With DFT (PBEsol), we obtain for GeSi7 (Pm) (keeping the SnSi7 lattice) a shear modulus (Hill average) of 57.27 GPa, a Young's modulus (Hill average) of 134.8 GPa, a Poisson's ratio (Hill average) of 0.177, a longitudinal speed of sound in a polycrystal of 7.500 km/s and a transverse speed of sound in a polycrystal of 4.698 km/s.
Calculations on Ni3Nb4P8 (P-4m2) with SevenNet-l3i5 (machine-learned potential) yield a shear modulus (Hill average) of 52.31 GPa, a Young's modulus (Hill average) of 145.6 GPa, an elastic constant C11 of 323.0 GPa, an elastic constant C12 of 189.5 GPa, an elastic constant C13 of 180.7 GPa and an elastic constant C33 of 281.2 GPa.
With PET-OMat-S (machine-learned potential), we obtain for Sn3Ru4Si (R3) a shear modulus (Hill average) of 55.92 GPa, a Young's modulus (Hill average) of 149.2 GPa, an elastic constant C11 of 233.9 GPa, an elastic constant C12 of 120.9 GPa, an elastic constant C13 of 96.22 GPa and an elastic constant C33 of 256.2 GPa.
Calculations on In2GaSbAs2 (I-4m2) with DFT (PBE) (remark: doubtful) yield a shear modulus (Hill average) of 23.81 GPa, a Young's modulus (Hill average) of 60.98 GPa, an elastic constant C11 of 79.87 GPa, an elastic constant C12 of 24.07 GPa, an elastic constant C13 of 34.92 GPa and an elastic constant C33 of 69.53 GPa.
With DFT (PBE), we obtain for rhombohedral perovskite potassium niobate a shear modulus (Hill average) of 30.53 GPa, a Young's modulus (Hill average) of 83.05 GPa, an elastic constant C11 of 195.0 GPa, an elastic constant C12 of 69.50 GPa and an elastic constant C13 of 43.15 GPa.
With DFT (PBE), we obtain for CdHgSeTe (R3m) (remark: doubtful) a shear modulus (Hill average) of 12.70 GPa, a Young's modulus (Hill average) of 34.29 GPa, an elastic constant C11 of 57.94 GPa, an elastic constant C12 of 29.64 GPa, an elastic constant C13 of 25.49 GPa and an elastic constant C33 of 65.18 GPa.
With PET-OMat-S (machine-learned potential), we obtain for Nb2TiN3 (I4/mmm) a shear modulus (Hill average) of 109.7 GPa, a Young's modulus (Hill average) of 291.2 GPa, an elastic constant C11 of 446.1 GPa, an elastic constant C12 of 272.6 GPa, an elastic constant C13 of 148.8 GPa and an elastic constant C33 of 498.1 GPa.
With MACE-MPA-0 (machine-learned potential), we obtain for SnSb7 (R3m) a shear modulus (Hill average) of 10.04 GPa, a Young's modulus (Hill average) of 27.34 GPa, an elastic constant C11 of 65.28 GPa, an elastic constant C12 of 26.73 GPa, an elastic constant C13 of 23.54 GPa and an elastic constant C33 of 34.45 GPa.
Calculations on rock-salt tin monosulfide (Fm-3m) with DFT (PBEsol) yield a shear modulus (Hill average) of 33.64 GPa, a Young's modulus (Hill average) of 85.21 GPa, an elastic constant C11 of 154.7 GPa, an elastic constant C12 of 13.85 GPa, an elastic constant C44 of 19.49 GPa and a Poisson's ratio (Hill average) of 0.266. In experiments on SnS (Pnma), the shear modulus is 23.11 GPa (polycrystal, 97% dense, ultrasonic speeds), the Young's modulus is 39.6 GPa (ultrasonic pulse echo) and the Poisson's ratio is 0.37 (ultrasonic pulse echo).
Calculations on AlGa5N6 (R3) with GFN1-xTB (tight binding) yield a shear modulus (Hill average) of 52.00 GPa, a Young's modulus (Hill average) of 132.5 GPa, an elastic constant C11 of 174.5 GPa, an elastic constant C12 of 64.79 GPa, an elastic constant C13 of 50.30 GPa and an elastic constant C33 of 198.8 GPa.
With PET-OMat-S (machine-learned potential), we obtain for AlCoRuTa (P4mm) a shear modulus (Hill average) of 83.01 GPa, a Young's modulus (Hill average) of 218.7 GPa, an elastic constant C11 of 286.1 GPa, an elastic constant C12 of 164.8 GPa, an elastic constant C13 of 148.4 GPa and an elastic constant C33 of 301.4 GPa.
Calculations on AgCu2Al (Fm-3m) with PET-OMat-S (machine-learned potential) yield a shear modulus (Hill average) of 24.26 GPa, a Young's modulus (Hill average) of 68.12 GPa, an elastic constant C11 of 123.1 GPa, an elastic constant C12 of 115.6 GPa, an elastic constant C44 of 63.91 GPa and a Poisson's ratio (Hill average) of 0.404.
With rev-vdW-DF2, we obtain for cubic indium nitride a shear modulus (Hill average) of 48.98 GPa, a Young's modulus (Hill average) of 129.7 GPa, an energy relative to the wurtzite structure of 8.70 meV/atom, a Poisson's ratio (Hill average) of 0.324, a Vickers hardness (empirical estimate) of 7.396 GPa and a longitudinal speed of sound in a polycrystal of 5.339 km/s. When InN (P63mc) is measured, the Vickers hardness is 11.2 GPa.
Calculations on Hg4CdS5 (I-4m2) with SevenNet-0+D3(BJ) (machine-learned potential) yield a shear modulus (Hill average) of 8.14 GPa, a Young's modulus (Hill average) of 23.27 GPa, an elastic constant C11 of 70.39 GPa, an elastic constant C12 of 41.48 GPa, an elastic constant C13 of 51.91 GPa and an elastic constant C33 of 58.87 GPa.
With DFT (PBEsol), we obtain for Zr2HfO6 (C2) a shear modulus (Hill average) of 9.83 GPa, a Young's modulus (Hill average) of 26.75 GPa, a Poisson's ratio (Hill average) of 0.360, a longitudinal speed of sound in a polycrystal of 3.641 km/s and a transverse speed of sound in a polycrystal of 1.702 km/s.
With PET-MAD-S 1.6 (machine-learned potential), we obtain for PbCaF4 (P4/mmm) a shear modulus (Hill average) of 30.18 GPa, a Young's modulus (Hill average) of 80.09 GPa, an elastic constant C11 of 112.6 GPa, an elastic constant C12 of 58.37 GPa, an elastic constant C13 of 53.20 GPa and an elastic constant C33 of 141.2 GPa.
With MACE-MPA-0 (machine-learned potential), we obtain for PtSc5Sb3 (P6_3/mcm) a shear modulus (Hill average) of 39.96 GPa, a Young's modulus (Hill average) of 101.4 GPa, an elastic constant C11 of 143.8 GPa, an elastic constant C12 of 61.20 GPa, an elastic constant C13 of 41.04 GPa and an elastic constant C33 of 99.72 GPa.
Calculations on MoNb (Imma) with PET-MAD-S 1.6 (machine-learned potential) yield a shear modulus (Hill average) of 59.41 GPa, a Young's modulus (Hill average) of 157.6 GPa, a Poisson's ratio (Hill average) of 0.326, a longitudinal speed of sound in a polycrystal of 4.986 km/s, a transverse speed of sound in a polycrystal of 2.533 km/s and an elastic Debye temperature of 329.1 K. As measured, Nb0.5Mo0.5 (alloy, bcc, Im-3m) has a Debye temperature of 380 K (calorimetric).
With PET-OMAD-S (machine-learned potential), we obtain for titanium nitride (TiN) (Fm-3m) (keeping the HfN lattice) a shear modulus (Hill average) of 93.22 GPa, a Young's modulus (Hill average) of 222.3 GPa, an elastic constant C11 of 203.6 GPa, an elastic constant C12 of 78.80 GPa, an elastic constant C44 of 122.0 GPa and a Poisson's ratio (Hill average) of 0.192. In experiments on unstrained TiN (NaCl type, Fm-3m), the Young's modulus is 390 GPa. In experiments on unstrained TiN (cubic, Fm-3m), the shear modulus is 192 GPa and the Poisson's ratio is 0.19.
With vdW-DF-cx, we obtain for Al2NP (R3m) a shear modulus (Hill average) of 47.79 GPa, a Young's modulus (Hill average) of 125.0 GPa, an elastic constant C11 of 163.7 GPa, an elastic constant C12 of 71.22 GPa, an elastic constant C13 of 65.97 GPa and an elastic constant C33 of 256.5 GPa.
Calculations on TiHfN2 (P4/mmm) with PET-OMat-S (machine-learned potential) yield a shear modulus (Hill average) of 141.1 GPa, a Young's modulus (Hill average) of 358.7 GPa, an elastic constant C11 of 443.4 GPa, an elastic constant C12 of 208.1 GPa, an elastic constant C13 of 130.1 GPa and an elastic constant C33 of 526.5 GPa.
Calculations on HgCdSSe (P3m1) with PET-OMAD-S+D3(BJ) (machine-learned potential) yield a shear modulus (Hill average) of 11.68 GPa, a Young's modulus (Hill average) of 32.92 GPa, an elastic constant C11 of 77.94 GPa, an elastic constant C12 of 56.29 GPa, an elastic constant C13 of 45.32 GPa and an elastic constant C33 of 92.23 GPa.
With rigid-ion Morse (force field), we obtain for Zr2BaSrO6 (Amm2) (remark: doubtful) a shear modulus (Hill average) of 101.6 GPa, a Young's modulus (Hill average) of 256.8 GPa, a Poisson's ratio (Hill average) of 0.263, a longitudinal speed of sound in a polycrystal of 7.427 km/s, a transverse speed of sound in a polycrystal of 4.210 km/s and an elastic Debye temperature of 570.6 K.
With DFT (PBEsol), we obtain for Sr3MgO4 (P4/mmm) (on the lattice of Ca3MgO4) a shear modulus (Hill average) of 80.17 GPa, a Young's modulus (Hill average) of 213.8 GPa, an elastic constant C11 of 318.5 GPa, an elastic constant C12 of 222.6 GPa and an elastic constant C13 of 98.58 GPa.